GGA-PBEsol gives In substituting for Co in Ca2CoSi2O7 (P-421m) (1 in 4) (remark: doubtful) a calculated widest gap near the Fermi level of 0.510 eV. GLLB-SC gives half-Heusler TaCoSn (F4̄3m) a calculated widest gap near the Fermi level of 1.580 eV and a calculated gap between filled and empty levels of 1.580 eV. HSE predicts that Zn substituting for Sc in wolframite-type ScTaO4 (P2/c) (1 in 4) has a calculated widest gap near the Fermi level of 5.064 eV, a calculated gap between filled and empty levels of 0.000 eV, a net spin moment of the cell of 1 μB and a largest spin moment on one atom of 0.218 μB. DD-RSH-CAM+SOC predicts that As substituting for P (next to 4 In) in In4AlP4Sb (I-4m2) (1 in 12) has a calculated widest gap near the Fermi level of 0.735 eV and a calculated gap between filled and empty levels of 0.735 eV. In the lab, In5P2As3 (alloy, F-43m) shows a band gap of 0.79 eV (film, 77 K, photoluminescence). DD-RSH-CAM predicts that In5P2As3 (C2) has a calculated widest gap near the Fermi level of 0.684 eV and a calculated gap between filled and empty levels of 0.684 eV. Experiment gives Mg2GeO4 (spinel, Fd-3m) an optical gap of 5.1 eV (film, spectroscopic ellipsometry). DD-RSH-CAM gives the Bi_Ge defect in Mg₂GeO₄ (magnesium orthogermanate) (Imma) (doped with 12.5% bismuth) (remark: doubtful) a calculated widest gap near the Fermi level of 2.763 eV. HSE gives Sb substituting for S (site 2 of 2) in Sc3InS6 (R3) (1 in 24) a calculated widest gap near the Fermi level of 1.193 eV, a calculated gap between filled and empty levels of 1.193 eV, a net spin moment of the cell of 1 μB and a largest spin moment on one atom of 0.354 μB. r²SCAN-L gives the Sᵢ× defect in Ge₆SSe₃Te₂ (P1) (supercell of 36 atoms) a calculated widest gap near the Fermi level of 0.372 eV and a calculated gap between filled and empty levels of 0.372 eV.